Calculated properties

Crystal & Space group & System & Method & V/N [Å3/atom] & measured \\
\hline
Sc$_5$InN$_6$ & P-3m1, #164 & - & PET-OMAD-S (machine-learned potential) & 11.4 & - \\
ordered Ta$_{0.5}$Nb$_{0.5}$N & P-6m2, #187 & +1% uniaxial strain along [0001] & optB88-vdW & 11.0 & - \\
rhenium trioxide & P6$_3$22, #182 & -3% biaxial strain in the (0001) plane & DFT-PBEsol & 10.9 & unstrained ReO3 (Pm-3m): volume 13.02 Å³/atom (diffraction) \\
Fe$_2$Ni$_3$ & P-3m1, #164 & -1.5% biaxial strain in the (0001) plane & DFT-PBE & 11.0 & - \\